We ran SCAN on the (010) surface of Ga3PSb2 (Imm2) (12.7 Å film) and found that its VBM depth below vacuum is 4.68 eV.
When HfMoN2 (Pnnm, no. 58) is calculated with DFT-PBEsol, the unit-cell edge length a is 5.028 Å, the b lattice parameter is 5.736 Å, the lattice constant c is 2.968 Å, the mass per unit volume is 11.74 g/cm³, the mean nearest-neighbour distance is 2.216 Å and the minimum nearest-neighbour distance is 2.215 Å.
We ran SevenNet-0 (machine-learned potential) on MgCd2In2SiO8 (Cm, no. 8) and found that its G_VRH is 37.77 GPa, its VRH-averaged elastic modulus E is 103.0 GPa, its Γ-point frequency of the computational cell's topmost phonon branch is 815.9 cm⁻¹, its Poisson's ratio (Hill) is 0.363, its polycrystalline longitudinal sound velocity is 5.540 km s⁻¹ and its speed of sound (shear waves, polycrystal) is 2.569 km s⁻¹.
We ran DFT-PBE on a (001) slab of rocksalt InN (film thickness 13.9 Å) (remark: doubtful: it includes the strain energy of another functional's geometry) and found that its surface energy per unit area is 0.68 J m-2.
We ran DFT-PBE on a (10-10) slab of wurtzite LiCl (film thickness 3.4 Å) and found that its VBM depth below vacuum is 7.61 eV.
We ran DFT-PBE on HfTiN (Cmmm, no. 65) and found that its lowest optical-branch frequency at the BZ center (negative for an imaginary mode) is 53.45 cm⁻¹.
When CoNiCu2Al6 (P3m1, no. 156) is calculated with EAM (force field), the B0 is 89 GPa.
We ran DFT-PBE on a (100) slab of ZrCoH3 (Cmcm, no. 63) (film thickness 5.3 Å) and found that its work function Φ is 3.64 eV.
When Cd2SeTe (P3m1, no. 156) is calculated with HSE06@PBE, the computed largest energy gap near the Fermi level is 0.799 eV and the computed energy gap between occupied and unoccupied states is 0.799 eV.
We ran r2SCAN+D3(BJ) on a (110) slab of SnSiO4 (C2221, no. 20) (film thickness 10.2 Å) and found that its VBM depth below vacuum is 8.81 eV.
When a (11-20) slab of PtNiAl3 (P3m1, no. 156) (film thickness 6.2 Å) is calculated with r2SCAN+rVV10, the work function Φ is 4.78 eV.
When AsGaSe2Te (Cm) is calculated with rev-vdW-DF2, the volume is 24.4 Å^3/atom.
When a Cd_In center in ScCu2InO4 (P-3m1, no. 164) ((0001)-oriented, in-plane biaxial strain of -1%, 1 of 4 sites doped) is calculated with DFT-r2SCAN, the substitution energy is 1.98 eV.
When a (110) slab of orthorhombic tridymite (SiO2) (C2221, no. 20) (film thickness 8.8 Å) is calculated with SevenNet-0 (machine-learned potential), the surface energy per unit area is 1.46 J m-2. When SiO2 (amorphous) is measured, the mean surface energy is 0.259 J/m² (296 K, heat of solution).
When a Ti_Zr center in C16 Zr2Ni (1 out of 16) is calculated with DFT-PBE, the substitution energy is 0.24 eV.
When CuAu-ordered Ga2AsP is calculated with DFT (LDA), the volume is 20.9 Å^3/atom.
We ran PW91 on HfNi2Si2 (I4/mmm, no. 139) and found that its electronic DOS in a window of about ±0.4 eV centered on the Fermi energy is 0.526 states/eV per atom.
When ScCd3 (P63/mmc, no. 194) is calculated with DFT-PBEsol, the unit-cell edge length a is 6.277 Å and the lattice constant c is 4.806 Å. Measurements on ScCd3 (P63/mmc) find a = 6.33, c = 4.853 Å (diffraction).
We ran SevenNet-l3i5 (machine-learned potential) on a Sb_S center in ZnGeCS (I212121, no. 24) (1 out of 8) and found that its substitution energy is 2.07 eV.
We ran DFT-PBE on Co3Pd (Pm-3m, no. 221) and found that its mass per unit volume is 9.631 g/cm³, its mean nearest-neighbour distance is 2.585 Å, its unit-cell edge length a is 3.655 Å, its Pd–neighbour distance averaged over the 12 closest atoms is 2.585 Å and its Co–neighbour distance averaged over the 12 closest atoms is 2.585 Å.
We ran PBEsol+U on BaSrTi2O6 (Fm-3m, no. 225) and found that its volume is 12.4 Å^3/atom.
We ran rev-vdW-DF2 on a Cl_Se center (site 1 of 4) in Bi3TeSe2 (P3m1, no. 156) (doped with 25% chlorine) and found that its computed energy gap between occupied and unoccupied states is 0.000 eV.
We ran DFT-PBE on Cs2RbSn3Br9 (P-3m1, no. 164) and found that its computed VBM–CBM gap is 0.63 eV.
When a N_S center (site 2 of 3) in TiS3 (P21/m, no. 11) (1 out of 24) is calculated with DFT (LDA) (remark: doubtful: the moment doesn't fit the electron count, so bands are partly filled on this k-mesh), the total spin magnetic moment of the cell is 0.785 μ_B and the maximum local spin moment is 0.107 μ_B.